Calculated properties

We ran vdW-DF2 on MoF6 (No. 162) (pressurized to 1.5 GPa) and found that its volume is 13 Å³/atom. In the lab, MoF6 (Pnma) at ambient pressure shows a volume of 14.21 Å³/atom (diffraction).

We ran rVV10 on C6HF5O (No. 9) and found that its volume is 11 Å³/atom. Experimentally, it has a volume of 12.02 Å³/atom (292 K, diffraction).